First-principles data

Formula  Symmetry  System  Method  Remark  net spin moment [μB per atom]  measured
MgCr₄Te₈  R3̄m  -  DFT-r2SCAN  -  0.85  -
CaTi₂Mn₂O₉  Pmmn  -  PBE+U  -  0.43  -
theophrastite (H₂NiO₂)  -  initial symmetry C2/m  rev-vdW-DF2  -  0.40  -
Li₂MnO₂  P3̄m1  uniaxially strained by +1.5% along [0001], zero transverse strain  DFT-PBEsol  -  1.00  -
L11 NiCu  R-3m  -  vdW-DF2  -  0.10  -
Nb4Mn5Fe3  Amm2  -  DFT-PBE  -  0.00  -
BaMnPbAs  Imm2  -  DFT-PBE  -  0.00  -
MnVAsP  P3m1  -  optB86b-vdW  -  0.40  -
Fe₃Sn  Fm3̄m  -  LAK  -  1.91  Fe3Sn (P63/mmc): net moment 1.7 μB/atom (at 2 K, by SQUID magnetometry, on a single crystal)
MnFe₃Pt₂Ni₂  Pmmm  -  RPBE  -  1.75  -
MgCu₆O₇  C2/m  -  DFT (LDA)  -  0.00  -
ZrVN₂  P4/mmm  -  DFT-PBEsol  doubtful  0.14  -
KBaFe₄As₄  Cmmm  -  DFT-PBE  -  0.00  -
CoPdNi  P3m1  -  DFT (LDA)  -  0.89  -
brunogeierite (GeFe₂O₄)  -  +1.6% uniaxial deformation along [111]  DFT-PBE  -  1.14  -
RuNiCu₂  P4/mmm  -  revPBE  -  0.40  -